ceria (CeO$_2$), +1% biaxial strain in the (001) plane by EV93 → calculated minimum vertical band gap 1.952 eV; vs expt.: unstrained CeO2 (cubic fluorite, Fm-3m): smallest direct gap = 3.27 eV (powder, UV-vis absorption)
Ta$_2$Mg$_2$IBr$_7$ (space group Cm), on the lattice of Mg2V2IBr7 by HSE06+D3(BJ) (remark: doubtful) → calculated minimum vertical band gap 0.589 eV
Al$_4$ZnAs$_4$Se (space group R3m) by evGW0@r2SCAN → calculated minimum vertical band gap 2.815 eV
SnCd$_4$GeO$_8$ (space group C2/m), +1.5% biaxial strain in the (010) plane, other dimensions held by hybrid DFT (HSE06) → calculated minimum vertical band gap 1.802 eV, strain energy E$_s$ 6.011 meV/atom, average in-plane stress (σ$_{xx}$ + σ$_{yy}$)/2 (tensile > 0) 4.681 GPa